Calculations on AlB2N3 (space group Cmcm) with DFT-LDA (remark: doubtful: it includes the strain energy of another functional's geometry) yield an E_f of -1.22 eV per atom.
Calculations on WMoZn6N8 (space group Pm) ((010) in-plane biaxial strain of +1%) with HSE06@PBE yield a theoretical energy gap of 3.67 eV.
Calculations on rock-salt CaSe (uniaxial strain ε = -0.75% along [110]) with GW (G0W0@PBE) yield a theoretical energy gap of 3.69 eV. Measurements on unstrained CaSe (Fm-3m) find a band gap of 3.85 eV.
Calculations on Mg4Se3Te (space group Cm) ((001) in-plane biaxial strain of -3%) with DFT (PBE) yield a theoretical energy gap of 2.03 eV.
With GW (G0W0@PBE), we obtain for cubic TaNaO3 a theoretical energy gap of 3.58 eV. Experimentally, TaNaO3 (phase not stated) has a band gap of 4.0 eV (powder, NiO-loaded photocatalyst).
Calculations on SiO2 (space group Pna21) ((001) in-plane biaxial strain of -3%) with Vashishta (force field) yield an E_strain of 5.111 meV/atom and an average of the two in-plane principal stresses (tension taken as positive) of -1.987 GPa.
Calculations on MnCo2Ge (space group Fm-3m) with PET-OMat-S (machine-learned potential) yield a polycrystalline longitudinal elastic wave velocity vl of 6.089 km/s, a speed of sound (shear waves, polycrystal) of 3.225 km/s and a Debye temperature ΘD from the average sound velocity of 471.4 K.
Calculations on WSSe (space group P-6m2) with PBE+D3(BJ) yield a theoretical energy gap of 0.85 eV. When WSSe (P3m1) is measured, the optical gap is 1.89 eV (film, 1 layer, 4 K, reflectance contrast and photoluminescence).
With PET-OMAD-S (machine-learned potential), we obtain for GaScY6N8 (space group P2/m) ((001) in-plane biaxial strain of +2.4%) an E_strain of 16.80 meV/atom and an average of the two in-plane principal stresses (tension taken as positive) of 8.108 GPa.
Calculations on Sn (space group Imma) with revPBE+D3(BJ) yield a density of states N(E) averaged over approximately EF ± 0.4 eV of 0.476 states/eV per atom.
With BLYP, we obtain for Hf4CN3 (space group I4/mmm) a density of states N(E) averaged over approximately EF ± 0.2 eV of 0.254 states/eV per atom.
With DFT (PBEsol), we obtain for Zn4S3O (space group Cm) (+2.4% biaxial strain in the (010) plane) a hole effective mass (harmonic mean over directions) of 0.314 m_0, an E_strain of 8.810 meV/atom and an average of the two in-plane principal stresses (tension taken as positive) of 3.478 GPa.